Simulation summary

crystal  symmetry  case  method  remark  result  measured
SrLa  Pm-3m  -  GGA-PBEsol  -  formation energy 0.24 eV per atom  -
MgS  P63mc  -1.5% uniaxial strain parallel to [1-100]  PBEsol+D3  -  mean electron effective mass 0.25 electron masses  -
TiNbAlC  P-6m2  under biaxial strain of -0.8% in the (0001) plane  r²SCAN  -  calculated band gap 0.00 eV  -
SnGe2Se3  C2/m  +1.5% biaxial strain in the (010) plane  GGA-PBE  -  volume 25.0 Å³ per atom  -
CaPbHfTiO6  Pm  at 6 GPa  r²SCAN  doubtful  mean electron effective mass 1.05 electron masses  -
Na3TaSe4  I-43m  -  GW (G0W0 from PBEsol)  -  calculated smallest direct gap 2.842 eV  -
TaNbSb2  Pc  -  PET-OMAD-S (machine-learned potential)  -  shear modulus (Hill average) 65.39 GPa; Young's modulus (Hill average) 169.8 GPa; Poisson's ratio (Hill average) 0.298; longitudinal speed of sound in a polycrystal 4.686 km/s; transverse speed of sound in a polycrystal 2.512 km/s; elastic Debye temperature 304.0 K  -
TiSiC2  P3m1  P3m1 site ordering, fraction of unlike pairs = 12%  GGA-PBE  -  density 3.512 g/cm³; mean distance to the nearest neighbour 1.948 Å; lattice constant a 3.207 Å; lattice constant c 21.22 Å  -
SnPbS2  Imma  -  GGA-PBEsol  -  calculated band gap 0.00 eV  SnPbS2 (Pnma): optical gap = 1.05 eV
MnGa4  Im-3m  under biaxial strain of -1.2% in the (001) plane  PET-OMat-S (machine-learned potential)  -  volume 17.4 Å³ per atom  -
NbSSe  -  nanosheet, in-plane strain: +0.75%, biaxial  GGA-PBE  -  density of states within about 0.2 eV of the Fermi level 0.950 states/eV per atom; energy relative to the unstrained cell 1.240 meV/atom; mean in-plane stress, positive in tension 0.963 N/m  -
NaBiHfTiO6  F-43m  -  MACE-MPA-0+D3(BJ) (machine-learned potential)  without LO-TO splitting  highest zone-center phonon frequency 880 cm⁻¹  -
corundum-type In2O3  R-3c  under biaxial strain of +1% in the (10-10) plane  HSE06@PBE  -  calculated band gap 2.29 eV  unstrained In2O3 (corundum (α), R-3c): optical gap = 3.7 eV
W2MoO9  Cmmm  -  PW91  -  formation energy -2.17 eV per atom  -
TaWN2  P-6m2  -  GGA-PBE  -  density 15.35 g/cm³; mean distance to the nearest neighbour 2.212 Å; lattice constant a 2.912 Å; lattice constant c 5.785 Å; mean distance from the Ta site to its 6 nearest neighbours 2.229 Å  -
CuAlSSe  R3m  -  PET-MAD-S 1.6 (machine-learned potential)  -  volume 20.1 Å³ per atom  -
wurtzite CdSe  P63mc  -  HSE  -  calculated smallest direct gap 1.169 eV  band gap = 1.82 eV (8 K, wavelength-modulated reflectivity)
NbNiSi  F-43m  at 1.5 GPa  PET-OMAD-S (machine-learned potential)  without LO-TO splitting  highest zone-center phonon frequency 305 cm⁻¹  -
ordered Mg0.5Zn0.5O  P3m1  sheared by +1.5% between the [1-100] and [11-20] axes  HSE06@PBE  -  calculated band gap 3.44 eV  Mg0.5Zn0.5O (alloy): band gap = 4.5 eV (film)
Sr2HfRuO6  I4/m  -  GGA-PBE  doubtful: it includes the strain energy of another functional's geometry  formation energy -2.61 eV per atom  -
LuTaP2Cl2  R-3m  -  PET-OMat-S (machine-learned potential)  -  volume 21.4 Å³ per atom  -
rock-salt CeTe  -  -  GGA-PBEsol  -  density of states within about 0.2 eV of the Fermi level 3.831 states/eV per atom; mean Fermi velocity 1.000 10⁵ m/s; spin polarisation near the Fermi level 73.97 %; largest spin moment on one atom 0.777 μB  ordered moment = 0.3 μB (for Ce, at a low temperature)
CuGaAl  Fmmm  under biaxial strain of -1.5% in the (001) plane  SevenNet-l3i5 (machine-learned potential)  doubtful: it relaxed to a cell whose proportions differ from the given one's by over 8%  energy relative to the unstrained cell 2.562 meV/atom; mean in-plane stress, positive in tension -1.850 GPa  -
MnCoB  Fmmm  -  LDA  -  net magnetic moment 0.66 μB per atom  -